Computed values

| Formula | Space group | System | Theory | Result | experimental value |
|---|---|---|---|---|---|
| rhombohedral VTiC2 | R-3m, #166 | - | anisotropic Eliashberg theory in PBEsol | superconducting transition temperature from anisotropic Eliashberg theory 3.2 K | - |
| triclinic Be4O7Se | P1, #1 | - | HSE06 hybrid DFT | calculated energy band gap 5.70 eV | - |
| Ta2In2CS2 | R-3m | - | vdW-DF3-opt2 | formation energy per atom -0.73 eV/atom | - |
| cubic InRu4Sc3 | Im-3m, #229 | - | r²SCAN, with independent particles | imaginary part of the film's refractive index at 365 nm 2.62; refractive index n of the film at 365 nm 3.48 | - |
| tetragonal TiPt2O6 (110) | P4_2/mnm, #136 | - | r²SCAN+U | vacuum work function 6.80 eV | - |
| Zn2GeS4 | I-4 | - | r2SCAN meta-GGA | formation energy per atom -0.71 eV/atom | - |
| monoclinic AlGaHgGeP4 | P2_1, #4 | temperature: 300, grain: 50 | Boltzmann equation in the hybrid HSE06 | direction-averaged lattice thermal conductivity κ_lat at 300 K from the HSE06 phonon BTE 10.87 W/m·K; mean frequency-normalised phonon linewidth at 300 K from HSE06 Boltzmann transport 0.71 %; wave-like tunneling fraction of κ_L at 300 K from the Boltzmann transport equation with HSE06 0.75 %; HSE06 mean lattice thermal conductivity κ_lat at 300 K including boundary scattering in 50 nm grains 2.5 W/m·K | - |
| orthorhombic ZnSrI4 | Pnma, #62 | - | r²SCAN+rVV10 | formation energy per atom -1.26 eV/atom | - |
| orthorhombic AuPd2Ra2 | Cmmm, #65 | - | r2SCAN meta-GGA | crystallographic density D_x 9.79 g/cm³; formation energy with respect to competing phases 27 meV per atom; cohesive energy 3.47 eV/atom; DOS at E_F 0.40 per eV per atom | - |
| trigonal WCrFeO6 | P312, #149 | - | r²SCANh | net magnetic moment μ 0.22 Bohr magnetons per atom | - |
| tetragonal Sn2PtO6 | P4_2/mnm, #136 | - | r2SCAN meta-GGA | V/N 11.7 Å³/atom | - |
| hexagonal In2S3 | P6_3mc, #186 | - | r²SCAN+rVV10 | formation energy per atom -0.74 eV/atom | In2S3 (SOL-A): formation enthalpy = -85 kcal/mol (298 K) |
| hexagonal BeTi2Mg3B12 | P6mm, #183 | - | r2SCAN meta-GGA | V/N 8.8 Å³/atom | - |
| CaYSi4 | I-4m2 | - | r2SCAN meta-GGA | V/N 20.0 Å³/atom | - |
| rhombohedral AlAsO3 | R-3, #148 | - | r2SCAN meta-GGA | formation energy per atom -2.29 eV/atom | - |
| monoclinic MgLi3GeP3 | Cc, #9 | - | r²SCANh | formation energy per atom -0.63 eV/atom | - |
| tetragonal Nb2Ba3O7 | I4/mmm, #139 | - | r2SCAN meta-GGA | formation energy per atom -3.07 eV/atom | - |
| monoclinic TiO2 | C2/m, #12 | - | B3LYP | V/N 14.5 Å³/atom | TiO2 (P42/mnm): volume = 10.39 Å³/atom (diffraction) |
| rhombohedral LaLi6Sb3 (10-17) | R-3m, #166 | - | r2SCAN meta-GGA | specific surface energy 0.58 J m-2 | - |
| monoclinic Cs2ICl5 | P2_1/m, #11 | - | r2SCAN meta-GGA | formation energy per atom -1.28 eV/atom | - |
| cubic PdCs2 | Fm-3m, #225 | - | DFT (PBEsol) | formation energy per atom 0.14 eV/atom | - |
| tetragonal Bi2ZnCdLi2 | P-4m2, #115 | - | r²SCAN+rVV10, with independent particles | imaginary part of the film's refractive index at 365 nm 2.74; refractive index n of the film at 365 nm 3.85 | - |
| tetragonal Ti9Ge7 | I-42m, #121 | - | r²SCAN, from the Fermi surface | average plasma frequency 2.00 eV | - |
| KAgTa2Si4O14 | Pc | - | HSE06 hybrid DFT | calculated lowest direct bandgap 5.47 eV; calculated E_g (with SOC) 5.44 eV | - |